{"compound": "Sc₂Mn₃Al", "space_group": "C2, no. 5", "method": "r2SCAN", "mean atomic volume [A^3/atom]": 17.6}
{"compound": "V₃Al₂C", "space_group": "P4₁32, no. 213", "method": "r2SCAN", "mean atomic volume [A^3/atom]": 12.2}
{"compound": "BaGdCuTe₃", "space_group": "Cmcm, no. 63", "method": "r2SCAN", "mean atomic volume [A^3/atom]": 31.9}
{"compound": "orthorhombic Ca₃AsN", "method": "r2SCAN+rVV10", "mean atomic volume [A^3/atom]": 21.1, "measured": "volume 21.45 Å³/atom (diffraction)"}
{"compound": "ErCo3Ga2", "space_group": "P6/mmm", "method": "r2SCAN", "mean atomic volume [A^3/atom]": 14.6}
{"compound": "Li₄Sr₃P₄", "space_group": "Immm, no. 71", "method": "r2SCAN+rVV10", "mean atomic volume [A^3/atom]": 19.7}
{"compound": "FeCo₄Ga", "space_group": "P3m1, no. 156", "method": "r2SCAN", "mean atomic volume [A^3/atom]": 11.4}
{"compound": "Ni₅O₈", "space_group": "R3̄m, no. 166", "method": "r2SCAN+U", "mean atomic volume [A^3/atom]": 10.2}
{"compound": "FeTa2S6", "space_group": "Cm", "method": "r2SCAN", "mean atomic volume [A^3/atom]": 19.3}
{"compound": "CaMgPd", "space_group": "Pnma, no. 62", "method": "r2SCAN+rVV10", "mean atomic volume [A^3/atom]": 22.1}
{"compound": "As4S3", "space_group": "Pnma", "method": "HSE06+D3", "mean atomic volume [A^3/atom]": 24.0, "measured": "volume 26.28 Å³/atom (diffraction)"}
{"compound": "KBiP2S6", "space_group": "P21", "method": "r2SCAN+rVV10", "mean atomic volume [A^3/atom]": 23.9, "measured": "volume 24.25 Å³/atom (293 K, diffraction)"}